1. tetragonal Ga3P2Sb (I-4m2): PBE+D3 Voigt–Reuss–Hill shear modulus 39.65 GPa, Young's modulus E in the Hill approximation 98.61 GPa, elastic constant C11 128.3 GPa, elastic constant C12 20.47 GPa, elastic constant C13 44.62 GPa
2. cubic Sn3SiC4 (P-43m): SCAN (remark: doubtful: it includes the strain energy of another functional's geometry) enthalpy of formation 0.58 eV atom⁻¹
3. tetragonal Ga5PSb4 (P4/mmm): r2SCAN (remark: doubtful) density of electronic states g(E) within roughly 0.2 eV on either side of the Fermi level 0.447 states/eV per atom
4. orthorhombic SnGePbSiO8 (Imm2): PBEsol transverse wave speed c_T in a polycrystalline solid 3.594 km s⁻¹, θ_D from the mean sound velocity 541.5 K
5. tetragonal Cr2P (I4_1/amd), on the lattice of Mo2P: PBE theoretical bandgap energy 0.00 eV
6. Cu3Sn (P63/mmc), +3% uniaxial strain along [1-100]: PBEsol mean atomic volume 14.0 Å3/atom; vs measured: unstrained Cu3Sn (Cmcm): volume = 14.27 Å³/atom (293 K, diffraction)
7. α-NiS (P63/mmc), +1.2% shear strain between [11-20] and [1-100]: CHGNet 0.3.0 (machine-learned potential) E_strain -0.275 meV per atom, shear stress τ -0.331 GPa
8. SnSi4C5 (R3m): PBE lattice parameter a 3.193 Å, c 39.43 Å, mass density 4.165 g/cc, average nearest-neighbor distance 1.912 Å
9. tetragonal TiTaRu2 (P4/mmm): r2SCAN density of electronic states g(E) within roughly 0.2 eV on either side of the Fermi level 0.727 states/eV per atom, Fermi velocity averaged over the Fermi surface 3.253 10⁵ m/s
10. orthorhombic HfZr3N4 (Cmmm), +2.25% shear strain between [100] and [001]: PET-OMat-S (machine-learned potential) E_strain 3.604 meV per atom, shear stress τ 4.263 GPa
11. hexagonal GaTe (P6_3mc): HSE06@PBE theoretical bandgap energy 0.55 eV; vs measured: GaTe (layered, C2/m): band gap = 1.8 eV (0 K)
12. V4GeSn3 (Cm): r2SCAN mean atomic volume 19.9 Å3/atom
13. tetragonal InGa2As3 (I-4m2): PET-OMat-S (machine-learned potential) mean atomic volume 25.7 Å3/atom
14. Hf3Mo3C2N4 (P3m1), +1.5% biaxial strain in the (11-20) plane: r2SCAN density of electronic states g(E) within roughly 0.4 eV on either side of the Fermi level 0.390 states/eV per atom
15. Si5CGe4 (Imm2), +0.5% biaxial strain in the (001) plane: r2SCAN+rVV10 mean atomic volume 18.6 Å3/atom
16. trigonal Cu3Fe3SSe5 (P3m1), +3% biaxial strain in the (0001) plane, other dimensions held: rev-vdW-DF2 density of electronic states g(E) within roughly 0.4 eV on either side of the Fermi level 0.768 states/eV per atom, near-E_F spin polarization -23.59 %, highest spin magnetic moment among all atomic sites 3.189 μB, E_strain 16.03 meV per atom, half-trace of the in-plane stress tensor (compression negative) 4.320 GPa